Formula  Symmetry  Case  experimental value  Functional  Remark  Result
orthorhombic WTiC2  Pmm2, No. 25  -  -  PET-MAD-S 1.6 (machine-learned potential)  -  lowest zone-center optical phonon frequency (negative if imaginary) 191.2 cm⁻¹
D022 TiAl3  I4/mmm, No. 139  P = 6 GPa  -  DFT (PBE)  -  mean density of states in a window of roughly ±0.2 eV centred on E_F 0.421 states/eV per atom; ⟨v_F⟩ 4.701 10⁵ m/s
AlH3  R-3c  +2% biaxial strain in the (10-10) plane  -  DFT (PBE)  -  strain energy E_s 1.813 meV atom⁻¹; average in-plane stress (tensile positive) 1.546 GPa
tetragonal NbSiC2  P-4m2, No. 115  -  -  DFT (PBEsol)  -  C13 152.6 GPa; C33 313.3 GPa; C44 52.77 GPa; directionally averaged bare plasma frequency 4.638 eV; in-plane Drude plasma frequency 5.002 eV; Drude plasma frequency for light polarized along c 3.807 eV
stishovite (SiO2)  P42/mnm  -  highest zone-centre phonon = 966.2 cm⁻¹ (Raman)  DFT (PBEsol)  without LO-TO splitting  highest phonon wavenumber at q = 0 (without LO–TO splitting) 926 cm⁻¹
BeZnS2  P3m1  +1% uniaxial strain along [0001]  -  DFT-LDA  -  electron effective mass 0.45 mₑ
TiMo2CN2  P-6m2  -  -  SevenNet-0 (machine-learned potential)  -  incompressibility 309 GPa
InGaNAs  R3m  -  -  r2SCAN meta-GGA  -  V/N 19.1 Å³ per atom